DFT results

With SevenNet-0 (machine-learned potential), we obtain for ZnSiO3 (Pnma) a shear modulus (Hill average) of 119.9 GPa, a Young's modulus (Hill average) of 305.4 GPa, a Poisson's ratio (Hill average) of 0.274, a longitudinal speed of sound in a polycrystal of 8.373 km/s, a transverse speed of sound in a polycrystal of 4.673 km/s and an elastic Debye temperature of 757.2 K.

Calculations on cubic V2Pr2O7 (Fd-3m) with SCAN yield a magnetic moment of 0.55 μB per atom.

Calculations on orthorhombic Zn2MgO3 (Imm2) (at 20 GPa) with HSE06@PBE yield a computed smallest direct gap of 3.663 eV. Experiment gives Zn2MgO3 (alloy, P63mc) a band gap of 3.99 eV (film, optical transmission).

With PBEsol+D3, we obtain for orthorhombic ordered CdSe0.5Te0.5 (Pmn21) an electron effective mass of 0.06 electron masses.

With TPSS, we obtain for α-PbCsI3 (Pm-3m) a volume of 52.8 Å³ per atom. Experiment gives PbCsI3 (Pnma) a volume of 44.51 Å³/atom (295 K, diffraction).

Calculations on Sn2PbSi5 (Pm) (+1.2% biaxial strain in the (001) plane) with DFT-PBEsol yield a density of states within about 0.2 eV of the Fermi level of 0.035 states/eV per atom.

Calculations on BaIn2 (P4/nmm) (-4.5% uniaxial strain along [110]) with RPBE yield a computed band gap of 0.00 eV.

Calculations on orthorhombic PbMg7Se6Te2 (Amm2) (+1.2% [001] uniaxial strain) with HSE06@PBE yield a computed smallest direct gap of 2.586 eV.

Calculations on Ti (P6/mmm) with DFT-PBE yield a lattice constant a of 4.573 Å, a lattice constant c of 2.827 Å, a density of 4.659 g/cm³, a mean distance to the nearest neighbour of 2.702 Å, a shortest distance from Ti to its first shell of neighbours of 2.640 Å and a longest distance from Ti to its first shell of neighbours of 2.995 Å. When it is measured, a = 4.625, c = 2.813 Å (ω). When Ti (P63/mmc) is measured, the density is 4.5 g/cm³ (298 K).

With DFT (r2SCAN), we obtain for rhombohedral MgGeN2 (R3m) (biaxial ε∥ = -0.75%, (0001) plane) a computed band gap of 0.70 eV. Measurements on MgGeN2 (Pna21) find a band gap of 4.28 eV (film, optical transmittance).

Calculations on Bi2MnFeO6 (P4/mmm) (at 8 GPa) with PW91 yield a density of states within about 0.2 eV of the Fermi level of 0.355 states/eV per atom, a spin polarisation near the Fermi level of -42.47 % and a largest spin moment on one atom of 3.204 μB.

Calculations on Pb3S2Se (P-3m1) (-1.6% biaxial strain in the (0001) plane) with hybrid DFT (HSE06) yield a computed band gap of 0.15 eV.

With SevenNet-0 (machine-learned potential), we obtain for trigonal Si3CGe2 (P3m1) (biaxial ε∥ = -1.5%, (0001) plane) a volume of 16.9 Å³ per atom.

With DFT-PBE, we obtain for 21R-SiC (R3m) (+3.6% biaxial strain in the (0001) plane) a computed band gap of 1.63 eV. In the lab, unstrained SiC (21R, R3m) shows a band gap of 2.86 eV (4.2 K, indirect, exciton gap (exciton binding energy not added)).

With DFT-PBE, we obtain for tetragonal MnVP (P4/nmm) (biaxial ε∥ = +1%, (110) plane) a density of states within about 0.2 eV of the Fermi level of 0.784 states/eV per atom, a spin polarisation near the Fermi level of -28.07 %, a largest spin moment on one atom of 1.542 μB, an energy relative to the unstrained cell of 3.430 meV/atom and a mean in-plane stress, positive in tension of 4.435 GPa.

Calculations on ScCoO3 (R-3c) with DFT-PBEsol yield a formation energy of -2.22 eV per atom.

Calculations on trigonal Al3B3N4As2 (P3m1) (at the lattice parameters of Al3B3N4P2) with DFT (LDA) yield a density of states within about 0.4 eV of the Fermi level of 0.123 states/eV per atom.

With SevenNet-l3i5 (machine-learned potential), we obtain for hexagonal ZnS (P63mc) (biaxial ε∥ = +3%, (0001) plane) a volume of 21.1 Å³ per atom. In experiments on unstrained ZnS (8-layer polytype, P63mc), the volume is 19.71 Å³/atom (diffraction).

With DFT-PBEsol, we obtain for GaPO4 (I-4) (+3.6% uniaxial strain along [110], other dimensions held) an energy relative to the unstrained cell of 1.809 meV/atom and a uniaxial stress, positive in tension of 1.480 GPa.

With MACE-MPA-0 (machine-learned potential), we obtain for orthorhombic ordered Pt2Ge0.75Si0.25 (Pmm2) (remark: doubtful: it relaxed to a cell whose proportions differ from the given one's by over 8%) a formation energy of -0.32 eV per atom.

Calculations on beta-GaS (P63/mmc) (biaxial ε∥ = -2.25%, (0001) plane) with PBE+D3(BJ) yield a strain normal to the (0001) plane of 1.041 %.

Calculations on rhombohedral FeMnO3 (R3c) (at 3 GPa) with DFT-PBEsol yield a volume of 9.3 Å³ per atom.

Calculations on orthorhombic Ag2Pd (Immm) (at 3 GPa) with PET-OMAD-S (machine-learned potential) yield a volume of 15.5 Å³ per atom.

With GFN1-xTB (tight binding), we obtain for orthorhombic Ti3CN2 (Immm) a shear modulus (Hill average) of 118.0 GPa, a Young's modulus (Hill average) of 305.4 GPa, a Poisson's ratio (Hill average) of 0.294, a longitudinal speed of sound in a polycrystal of 8.662 km/s, a transverse speed of sound in a polycrystal of 4.676 km/s and an elastic Debye temperature of 735.9 K.